Calculated properties

LaCoGe3 [I4mm] by r²SCAN+D3 -> lattice parameter a 4.319 Å, lattice constant c 9.796 Å; vs experimental value: a = 4.351, c = 9.872 Å (tetragonal BaNiSn3 type, 300 K, powder X-ray diffraction)
α-Na2B4O7 [P-1] by r2SCAN -> ΔH_f -2.52 eV atom⁻¹; vs experimental value: formation enthalpy -777.7 kcal/mol (298 K, crystalline)
cubic zirconium tungstate [P2_13, no. 198], on the r2SCAN structure by G0W0 from r²SCAN, plus r²SCAN's shift by spin-orbit coupling -> calculated band gap E_g 5.96 eV; vs experimental value: optical gap 4.0 eV (at an unstated temperature)
orthorhombic stannous selenide [Pnma, no. 62] by r2SCAN -> ΔH_f -0.46 eV atom⁻¹; vs experimental value: formation enthalpy -88.6 kJ/mol
caesium silver bismuth chloride double perovskite [Fm-3m, no. 225] by rev-vdW-DF2 -> atomic volume 31.2 Å³ per atom; vs experimental value: volume 31.43 Å³/atom (293 K, diffraction)
cubic perovskite strontium titanium trioxide by revTPSS (remark: the highest polar mode's) -> TO phonon frequency at Γ 533 cm-1
Pr2Te4O11 [C2/c, no. 15] by PBE+D3 -> ΔH_f -1.84 eV atom⁻¹
Cs2Sb [Pnma, no. 62] by r²SCAN+D3 -> ΔH_f -0.60 eV atom⁻¹
strontium diazide (Sr(N3)2) [Fddd, no. 70] by HSEsol (remark: of the electrons alone, at long wavelengths) -> refraction index 1.69, birefringence magnitude 0.369
orthorhombic perovskite neodymium scandium oxide by PBE0 -> c33 300 GPa, c44 91.3 GPa, c66 109 GPa
marcasite-type iron diselenide [Pnnm, no. 58] by r²SCAN, Reuss's bound at 300 K -> bulk modulus 120 GPa; vs experimental value: bulk modulus 114.1 GPa (marcasite-type orthorhombic, single crystal, 300 K, single-crystal X-ray microdiffraction in diamond anvil cell)
FeBaSi4O10 [P4/ncc, no. 130] by r²SCAN+rVV10 -> isotropic shear modulus 27.7 GPa, polycrystalline Young's modulus E 75.6 GPa, Poisson coefficient ν in the isotropic approximation 0.364, c11 159 GPa, c12 106 GPa, c13 64.3 GPa
corundum-type dititanium trioxide [R-3c, no. 167] by rVV10 -> bulk modulus 215 GPa; vs experimental value: bulk modulus 208 GPa
orthorhombic indium orthovanadate by BLYP -> isotropic shear modulus 39.6 GPa, polycrystalline Young's modulus E 101 GPa, Poisson coefficient ν in the isotropic approximation 0.276, c11 181 GPa, c12 59.2 GPa, c13 59.7 GPa
lithium copper vanadate (LiCuVO4) [Imma, no. 74] by PBE+U -> spin magnetic moment of Cu 0.57 μ_B; vs experimental value: ordered moment 0.31 μB (orthorhombically distorted inverse spinel, single crystal, for Cu, elastic neutron diffraction)
orthorhombic diantimony trisulfide, on the r2SCAN+rVV10 structure by G0W0 from HSE06 -> calculated smallest valence-to-conduction band separation at the same k-point 2.18 eV; vs experimental value: smallest direct gap 1.72 eV (single crystal, direct, optical absorption)